First-principles data

HSE06@PBE run on tetragonal ordered Mg₀.₅Zn₀.₅O (space group P-4m2) finished: calculated E_gap = 3.6 eV; vs lab value: Mg0.5Zn0.5O (alloy, P63mc): band gap 4.5 eV (film)
DFT-PBEsol run on tetragonal ordered Hf₀.₂₅Zr₀.₇₅C (space group P4/mmm), +1% biaxial strain in the (001) plane finished: mean atomic volume = 13 Å3/atom
DFT-PBEsol run on trigonal copper aluminum ditelluride (space group P3m1), -1% biaxial strain in the (0001) plane finished: min. optical phonon freq. at Γ (imag. as negative) = 32.95 1/cm
DFT-PBEsol run on cubic Na₃AgO (space group Pm-3m) finished: average electron effective mass = 0.18 m0
PBE+U run on rhombohedral ScMn₃B₄O₁₂ (space group R32) finished: mean atomic volume = 10 Å3/atom
HSE06@PBE run on antifluorite K2ReBr6 (space group Fm-3m), +2.4% biaxial strain in the (001) plane (remark: not the ground state) finished: magnetization M = 0.3 μB per atom
GFN1-xTB (tight binding) run on β-silicon nitride (space group P6₃/m), +0.8% biaxial strain in the (0001) plane finished: strain energy Es = 1.861 meV atom⁻¹, average in-plane stress (σxx + σyy)/2 (tensile > 0) = 3.252 GPa
GFN1-xTB (tight binding) run on orthorhombic titanium dioxide (space group Pnma) (remark: doubtful: it relaxed to a cell whose proportions differ from the given one's by over 8%) finished: calculated E_gap = 2.1 eV; vs lab value: TiO2 (phase not stated): band gap 3.05 eV (above 800 K)